Calculated properties

Compound, Symmetry, Case, Theory, Volume [Å³/atom], observed
PbSnS2, #38, -, rVV10, 26.1, -
AgNi5, #65, -, EAM (force field), 12.1, -
half-Heusler NbIrGe, F-43m, -, rSCAN, 17.8, NbIrGe (Pnma): volume = 15.52 Å³/atom (diffraction)
ScNbGa, #129, -, OFR2, 19.0, -
4H-ZnS, P63mc, +2% uniaxial strain along [11-20], LDA, 18.9, "unstrained ZnS (4-layer polytype, P63mc): volume = 19.81 Å³/atom (diffraction)"
CaPb3, Pm-3m, -, LDA, 27.5, volume = 29.25 Å³/atom (diffraction)
SnTi2O, #65, -, LAK, 16.4, -
ordered Zn0.2Cd0.8S0.4Te0.6, #160, -, PBEsol, 29.0, -